Zr2CuZn [P4/mmm], on the lattice of Zr2AuZn | TPSS | near-Fermi-level density of states (DOS, window half-width ≈ 0.2 eV): 1.148 states/eV per atom | mean carrier speed at the Fermi energy: 2.977 10⁵ m/s
hexagonal Ni6AgSb [P-6m2, hexagonal], on the lattice of Ni6InSb | r2SCAN | near-Fermi-level density of states (DOS, window half-width ≈ 0.2 eV): 1.008 states/eV per atom | spin polarisation near the Fermi level: -57.31 % | largest local magnetic moment (spin contribution): 0.463 μB
cubic YCo4Ga [F-43m, cubic], -2% uniaxial strain along [001] | PBEsol | near-Fermi-level density of states (DOS, window half-width ≈ 0.2 eV): 1.350 states/eV per atom | spin polarisation near the Fermi level: -57.67 % | largest local magnetic moment (spin contribution): 1.113 μB | E_strain: 1.034 meV atom⁻¹ | uniaxial stress (tension positive): -1.319 GPa [experimental value: unstrained YCo4Ga (alloy, P6/mmm): ordered moment = 1.6 μB (for Co, 2 K, powder neutron diffraction)]
Zr2InN MAX phase | r2SCAN | near-Fermi-level density of states (DOS, window half-width ≈ 0.2 eV): 0.404 states/eV per atom